DFT results

According to GGA-PBE, L12 Ni₃Fe (remark: doubtful: it includes the strain energy of another functional's geometry) has a total energy with respect to the R3̄m structure of -78.83 meV/atom.
According to GGA-PBE, TlSnF₃ (Pm3̄m) has a computed band-gap energy of 0.70 eV.
According to GGA-PBEsol, Sc2Te2Se (I-4m2) has a DOS within ~0.2 eV of EF of 0.241 states/eV per atom.
At the GGA-PBE level, ordered Rb₀.₇₅Na₀.₂₅MgF₃ (Im3̄m) shows an effective mass of electrons of 0.50 mₑ.
At the r²SCAN level, Ga5N2As3 (Imm2) (at 3 GPa) shows a lattice parameter a of 3.641 angstrom, a cell length b of 18.66 angstrom, a lattice parameter c of 5.018 angstrom, a calculated density of 5.859 g/cm^3, a ⟨dNN⟩ of 2.128 angstrom and a minimum distance from N to its nearest neighbors of 1.968 angstrom.
At the MACE-MPA-0 (machine-learned potential) level, GeC2O6 (C2) shows a Voigt–Reuss–Hill shear modulus of 72.67 GPa, a modulus of elasticity (Hill average) of 180.8 GPa, a Hill-averaged Poisson ratio of 0.244, a vL (polycrystal) of 7.622 km s⁻¹, a S-wave velocity of the polycrystalline material of 4.433 km s⁻¹ and a Debye temperature from elastic constants of 688.7 K.
At the optB88-vdW level, In5Bi3 (I4/mcm) (-3% uniaxial strain along [110]) shows a DOS within ~0.4 eV of EF of 0.482 states/eV per atom.
At the r²SCAN level, NaNbO₃ (R3m) shows an average volume per atom of 12.4 Å3/atom. Experiment gives NaNbO3 (Pbcm) a volume of 11.88 Å³/atom (diffraction).
At the GGA-PBEsol level, LuGdO₃ (P3m1) shows a calculated density of 9.691 g/cm^3, a ⟨dNN⟩ of 2.237 angstrom, a lattice parameter a of 3.618 angstrom, a lattice parameter c of 5.747 angstrom and an average of the 7 shortest interatomic distances from the Lu site of 2.322 angstrom.
At the r²SCAN level, AgAuSn (I4/mmm) shows an average volume per atom of 20.3 Å3/atom.
According to GGA-PBEsol, Ag₂AuI₃ (P3̄m1) has an E_f of -0.17 eV per atom.
At the PW91 level, a 2D sheet of PtO₂ (-0.8% biaxial strain in its plane) (remark: without LO-TO splitting) shows a maximum zone-center phonon frequency (no LO-TO splitting) of 575 cm-1.
At the PBEsol+U level, tetragonal ZrOS shows an average volume per atom of 13.4 Å3/atom. As measured, ZrOS (P213) has a volume of 15.40 Å³/atom (diffraction).
According to GGA-PBE, ordered Sn₀.₅Ge₀.₅HfO₄ (Cmm2) (at 6 GPa) has a lattice parameter a of 6.658 angstrom, a cell length b of 6.670 angstrom, a lattice parameter c of 6.304 angstrom, a calculated density of 8.022 g/cm^3, a ⟨dNN⟩ of 1.984 angstrom and a minimum distance from Ge to its nearest neighbors of 1.924 angstrom.
At the PBE+D3(BJ) level, ordered In₀.₅Al₀.₅As₀.₅Sb₀.₅ (P3m1) shows an average volume per atom of 29.0 Å3/atom.
At the HSE06@PBE level, ordered Mg₀.₆Zn₀.₄S (Immm) (-3% uniaxial strain along [010]) shows a computed lowest direct bandgap of 2.183 eV.
At the GGA-PBEsol level, a 2D sheet of PbSb₂Te₄ shows a ⟨dNN⟩ of 3.056 angstrom, a thickness between the outermost atoms of 11.12 angstrom, a lattice parameter a of 4.308 angstrom and an average of the 6 shortest interatomic distances from the Sb site of 3.062 angstrom.
According to rVV10, Sn3PtS8 (P-3m1) has a K0 of 41 GPa.
At the r²SCAN level, La₂NiSnO₆ (Fm3̄m) (at 10 GPa) shows a total magnetic moment per atom of 0.20 Bohr magnetons per atom.
According to r²SCAN, ordered Ta₀.₅Nb₁.₅CN (Pmm2) (+0.5% biaxial strain in the (001) plane) has an average volume per atom of 11.3 Å3/atom.
According to rev-vdW-DF2, PbSiCSn (R3m) has an E_f of 0.23 eV per atom.
At the LAK level, PbCdSe2 (P4/mmm) shows a computed band-gap energy of 0.00 eV.
At the GGA-PBEsol level, ordered Na₂AuSb₀.₅As₀.₅ (Amm2) (+1.5% biaxial strain in the (100) plane, other dimensions held) shows a computed band-gap energy of 0.32 eV.
According to SevenNet-0 (machine-learned potential), SnSrHf₂O₆ (P4/mmm) has a Voigt–Reuss–Hill shear modulus of 83.58 GPa, a modulus of elasticity (Hill average) of 215.6 GPa, a C11 of 327.3 GPa, a C12 of 96.57 GPa, a C13 of 91.21 GPa and a C33 of 324.4 GPa.